Crystal; Symmetry; System; experiment; Theory; Remark; Result
Au5Zn3; P4/mmm; -; -; PBEsol; -; mean atomic volume 15.8 Å³ per atom
LiVSe2; R3m; +1.5% biaxial strain in (0001), no Poisson relaxation; -; HSE06; -; calculated band gap 0.68 eV
Ag3Sn5; Pmmm; -; -; r²SCAN+SOC; -; calculated band gap 0.00 eV
NiS2 (nickel disulfide); P6_3mc; -3.6% [11-20] uniaxial strain; unstrained NiS2 (Pa-3): volume 15.24 Å³/atom (135 K, diffraction); r²SCAN+D3(BJ); -; mean atomic volume 15.9 Å³ per atom
C4Cl3CoO4Si; R3; -; -; HSE06+D3; without LO-TO splitting; highest optical phonon frequency at Γ 2224 cm⁻¹
R-Nb2O5; C2/m; +0.75% biaxial strain in the (100) plane; unstrained Nb2O5 (C2/m): volume 14.64 Å³/atom (diffraction); r²SCAN+rVV10; -; mean atomic volume 14.0 Å³ per atom
wadsleyite (magnesium orthosilicate); Imma; +3.6% biaxial strain in (001), no Poisson relaxation; unstrained Mg2SiO4 (forsterite, Pnma): optical gap 7.5 eV (single crystal, onset of absorption, possibly excitonic, band gap may be higher, optical transmission); M06-2X; -; calculated band gap 9.32 eV
NbMnAl; P63/mmc; spins alternating (0001) planes; -; PBEsol; -; net spin moment 0.00 μB/atom
Ba2Ag2S2Se; C2/m; -; -; r2SCAN; -; average electron effective mass 0.31 mₑ
RbAlP; C2/m; -; -; r2SCAN; -; calculated direct band gap 1.319 eV
Ag3AuSb4Te4; P1; P1 order; -; r2SCAN; doubtful: it includes the strain energy of another functional's geometry; energy relative to the Cm ordering -1.103 meV per atom
PtV2S6; C2/m; -; -; r²SCAN+D3(BJ); -; formation energy per atom -0.84 eV per atom
Zr2MoCoIr2Si3; Amm2; -; -; r2SCAN; -; "density of states within about 0.2 eV of the Fermi energy 0.291 states/eV per atom; spin polarization near the Fermi level -34.02 %; largest local spin magnetic moment μ_spin 1.149 μB"
BaZnGa2In; I-4m2; -; -; SOGGA; -; density of states within about 0.2 eV of the Fermi energy 0.297 states/eV per atom
NbVSe5; P4/nmm; -; -; TASK; -; calculated band gap 0.00 eV
Ba3CrN3; Cmcm; -; -; MS-B86bl; -; density of states within about 0.4 eV of the Fermi energy 0.462 states/eV per atom
ZrAgGa; P-62m; -; -; r2SCAN; -; "density of states within about 0.2 eV of the Fermi energy 0.311 states/eV per atom; G_VRH 49.97 GPa; Hill Young's modulus E_H 131.8 GPa; C11 178.8 GPa; C12 88.21 GPa; C13 97.46 GPa"
MgAu2SnS4; I-42m; -; -; WC; -; mean atomic volume 23.5 Å³ per atom
Mn2HfWO8; Cmmm; -; -; HSE12s; -; largest local spin magnetic moment μ_spin 3.836 μB
MnRu3; Pmmn; +2.4% equibiaxial strain in (001); -; TM; -; calculated band gap 0.00 eV
infinite-layer YNiO2; P4/mmm; -; -; LDA; doubtful; net spin moment 0.00 μB/atom
RbCuF6; R-3m; -; -; MGGAC; doubtful; average electron effective mass 4.13 mₑ
K2TlBr3; Immm; -; -; r2SCAN; -; mean atomic volume 36.5 Å³ per atom
V3Ni; Pm-3n; -2% [111] uniaxial strain; -; MEAM (force field); -; mean atomic volume 13.1 Å³ per atom